Calculated properties

r2SCAN+rVV10 gives AlZnCuAgSe₄ (I4̄) a shear modulus of 18 GPa and an elastic modulus (E) of 48 GPa. AFQMC on the volume (with the RPA's size correction) predicts that Ba₂SbI (R3̄m) has a V_AFQMC of 44.90 Å3/atom, a volume correction ΔV/V from AFQMC of -0.6 % and an AFQMC bulk modulus of 25 GPa. r2SCAN+rVV10 gives the (121̄) ordered Cd₀.₃₇₅Zn₀.₆₂₅Br₂ surface (C2) a surface energy per unit area of 0.25 J m⁻². HSE06 gives CaLaO₄F (Cm) a highest Γ-point phonon frequency without LO–TO splitting (HSE06) of 998 cm-1, a HSE06-calculated scattering efficiency S of the strongest Raman band above 50 cm⁻¹ of 79.1 10⁻⁹ per cm and steradian, a HSE06-calculated total Raman efficiency S_tot for shifts above 50 cm⁻¹ without LO lines of 259.4 10⁻⁹ per cm and steradian and an area of the most intense Raman band as a percentage of the total spectral area (HSE06) of 30 %. r2SCAN+rVV10 predicts that ordered Hf₀.₅Zr₀.₅S₃ (Pm) has a net magnetic moment μ of 0.00 Bohr magnetons per atom. r2SCAN+rVV10 gives W₄Ni₃S₈Br₆ (P312) a formation enthalpy of -0.81 eV/atom. r2SCAN gives LaSiBO₅ stillwellite (P3₁) a K_0 of 149 GPa. r2SCAN+U predicts that NiPd4O5 (P42/m) (temperature: 300) (remark: without scattering by spins) has a maximum directional κ_L at 300 K from the r2SCAN+U phonon Boltzmann transport equation of 50.19 W/(m K), an average lattice thermal conductivity of the isotopically pure crystal at 300 K (BTE, r2SCAN+U) of 48.24 W/(m K), an a-axis lattice thermal conductivity κ_lat at 300 K (r2SCAN+U, phonon BTE) of 41.27 W/(m K), a lattice thermal conductivity along the b axis at 300 K (BTE, r2SCAN+U) of 41.27 W/(m K) and a r²SCAN+U Boltzmann transport lattice thermal conductivity κ_lat along [001] at 300 K of 50.19 W/(m K). r2SCAN predicts that the (114) Ga₈CaSr₂ surface (Immm) has a surface energy per unit area of 0.81 J m⁻². r2SCAN+D4 gives AuAgSe (Cmme) a volume of 22.4 Å3/atom. G₀W₀@r2SCAN predicts that Hf₂CN (R3̄m) has a G0W0 electron lifetime at 2 eV of 9.5 fs, an electron λ_inel (2 eV, G₀W₀) of 9.5 nm, an electron λ_inel (5 eV, G₀W₀) of 1.5 nm, a G0W0 hole lifetime at 2 eV of 21.6 fs and a G0W0 hole inelastic mean free path at 2 eV of 14.5 nm. r2SCAN gives HfZrRu2Te2 (P-4m2) a shear modulus of 67 GPa and an elastic modulus (E) of 175 GPa. r2SCAN gives Sn₃As₄ (R3̄) a shear modulus of 43 GPa and an elastic modulus (E) of 108 GPa. G0W0 with spin-orbit coupling gives ordered CdGeAs₀.₅P₁.₅ (Pc) a calculated E_g of 1.49 eV. r2SCAN gives Al₃Mo₄Ge₅ (P3₂12) (remark: the magnetic order is undecided) a maximum local magnetic moment of 0.07 μB, a saturation magnetisation μ_0M_s of 0.02 T, an absolute DOS spin polarization at E_F of 9 % and a min(E_non-FM) − E_FM of 0.0 meV per magnetic atom. r2SCAN+rVV10 gives PbPoS₃ (R3c) a formation enthalpy of -0.24 eV/atom. r2SCAN predicts that CsSrSbO3 (P213) has a formation enthalpy of -2.06 eV/atom. r2SCAN+U with independent particles and r2SCAN+U's gap gives CaLaTiWO6 (Pc) a polarization anisotropy of the absorption onset of 0.07 eV, an IPA optical dielectric constant of 6.57, an optical absorption coefficient α at 589 nm of 54.64 per μm and a theoretical maximum solar cell efficiency for a film 30 nm thick of 11.4 %. GW (G₀W₀@r2SCAN) predicts that MgSi₂B₆ (R3m) has a calculated E_g of 3.12 eV. Boltzmann equation in PET-MAD, on a structure that the potential relaxed and DFT didn't, with Li's mass set to 23 gives LiBaBi (Pnma) (temperature: 300, mass of: Li, mass: 23.0) an off-diagonal share of the phonon thermal conductivity at 300 K (BTE, machine-learned force field, mass of one atomic species changed) of 6.21 %, a 4ph share of the total scattering rate of heat-carrying phonons at 300 K (phonon BTE with an ML potential, mass substitution on one element) of 12.0 %, a mean free path Λ_50 at which the normalized cumulative κ_lat reaches 0.5 (BTE with an ML potential, one element's mass modified, T = 300 K) of 17.2 nm, a κ_L along a at 300 K (MLIP + BTE, one element's mass changed) of 1.26 W/(m K), a b-axis lattice thermal conductivity κ_lat at 300 K with mass substitution on one element (machine-learned interatomic potential, phonon BTE) of 1.60 W/(m K) and a MLIP-based κ_ph parallel to c at 300 K from the Peierls–Boltzmann equation, with one element assigned a different atomic mass of 1.09 W/(m K). r2SCAN predicts that CrAl₂O₆ (P4₂/mnm) (no spin) has a formation enthalpy of -2.42 eV/atom. r2SCAN predicts that LaCaO₂ (R3̄m) has a theoretical density of 5.68 g/cc, an energy above the convex hull of competing phases of 87 meV atom⁻¹, a cohesive energy of 5.98 eV/atom and an electronic density of states at the Fermi level N(E_F) of 0.34 per eV per atom. HSEsol predicts that alpha-strontium cyanamide has a volume of 16.3 Å3/atom. When SrCN2 (R-3m) is measured, the volume is 17.12 Å³/atom (293 K, diffraction). Meep, on r2SCAN predicts that WReB (Ima2) has a wire grid polarizer contrast ratio at 365 nm of 36.1 dB and a wire grid polarizer transmission (365 nm) of 65 %.